Calculated properties

We ran HSE06 on orthorhombic BiNbO₄ (Cmc2₁) (remark: without LO-TO splitting) and found that its highest optical phonon frequency at Γ is 908 cm⁻¹. Experimentally, BiNbO4 (Pnna) has a highest zone-centre phonon of 894 cm⁻¹ (powder, Raman scattering at room temperature).